Calculated properties

Crystal & Symmetry & System & Theory & Remark & Highest phonon wavenumber at q = 0 (without LO–TO splitting) [cm-1] & measured \\
\hline
CsCl-type caesium bromide & Pm3̄m & at 1.5 gigapascals & r²SCAN & without LO-TO splitting & 87 & CsBr (Pm-3m) at ambient pressure: highest zone-centre phonon 76.39 cm⁻¹ (measured phonon dispersion) \\
scandium gallium aluminum nitride ScGa₃Al₂N₆ & P3m1 & - & PET-MAD-S 1.6 (machine-learned potential) & without LO-TO splitting & 826 & - \\
γ-germanium(IV) nitride & Fd3̄m & biaxial ε_∥ = +1.5%, (001) plane & PET-MAD-S 1.6 (machine-learned potential) & without LO-TO splitting & 825 & unstrained Ge3N4 (Fd-3m): highest zone-centre phonon 856 cm⁻¹ (powder, Raman spectroscopy) \\
Sr₂FeTeO₆ & I4/m & - & PET-OMat-S (machine-learned potential) & without LO-TO splitting & 694 & Sr2FeTeO6 (C2/m): highest zone-centre phonon 745 cm⁻¹ (powder, Raman) \\
PbGeCS & P3m1 & - & PBE+D3 & without LO-TO splitting & 651 & - \\
hafnium platinum silicide HfPtSi₂ & Pmmm & - & PET-MAD-S 1.6 (machine-learned potential) & doubtful; without LO-TO splitting & 308 & - \\
wurtzite Si₀.₅Ge₀.₅ & P6₃mc & - & PET-OMAD-S (machine-learned potential) & without LO-TO splitting & 400 & Si0.5Ge0.5 (diamond-type random alloy, Fd-3m): highest zone-centre phonon 490 cm⁻¹ (film, 300 K, Raman scattering) \\
TiZrCN & P4/mmm & +3% [100] uniaxial strain & r²SCAN & without LO-TO splitting & 588 & - \\
molybdenum vanadium nitride Mo₂VN₃ & P6̄ & - & PET-OMat-S (machine-learned potential) & without LO-TO splitting & 647 & - \\
rutile hafnium dioxide & - & - & PBEsol & doubtful; without LO-TO splitting & 787 & HfO2 (P21/c): highest zone-centre phonon 773 cm⁻¹ (Raman scattering) \\
wurtzite AlN & P63mc & -2.4% biaxial strain in the (10-10) plane, other dimensions held & PBEsol & without LO-TO splitting & 753 & AlN (F-43m): highest zone-centre phonon 646 cm⁻¹ (film, infrared spectroscopic ellipsometry) \\
KYF2I2 & R3m & - & SevenNet-l3i5+D3(BJ) (machine-learned potential) & without LO-TO splitting & 464 & - \\
indium scandium aluminum nitride InScAl₂N₄ & Pmm2 & - & PBE & without LO-TO splitting & 692 & - \\
In₃GaN₃As & P3m1 & biaxial ε_∥ = -1%, (112̄0) plane & SevenNet-0 (machine-learned potential) & doubtful: it relaxed to a cell whose proportions differ from the given one's by over 8%; without LO-TO splitting & 489 & - \\
ScAlBN3 & P3m1 & - & PET-OMat-S (machine-learned potential) & without LO-TO splitting & 1158 & - \\
Zn₃Hg₃Se₂Te₄ & P3m1 & - & PBEsol & without LO-TO splitting & 213 & - \\
AgAu2In & F-43m & - & r²SCAN & without LO-TO splitting & 128 & - \\
Ru4GeSn & P-6m2 & - & MACE-MPA-0 (machine-learned potential) & without LO-TO splitting & 259 & - \\
ordered Al₀.₇₅In₀.₂₅P & P4̄3m & - & PBEsol & without LO-TO splitting & 423 & - \\
magnesium germanium nitride & R3m & biaxial ε_∥ = -1.6%, (0001) plane & MACE-MPA-0+D3(BJ) (machine-learned potential) & without LO-TO splitting & 818 & - \\
GaAlSeO6 & P-421m & - & PET-MAD-S 1.6 (machine-learned potential) & without LO-TO splitting & 833 & - \\
ordered Mg₀.₅Zn₀.₅O & P4/mmm & biaxial ε_∥ = -1.5%, (001) plane & PET-OMat-S+D3(BJ) (machine-learned potential) & without LO-TO splitting & 486 & - \\
In₂GaPAs₂ & P3m1 & +3% [0001] uniaxial strain & PBEsol & without LO-TO splitting & 302 & - \\
Nb₄Cr₄CN₃ & Amm2 & - & SevenNet-0 (machine-learned potential) & without LO-TO splitting & 597 & - \\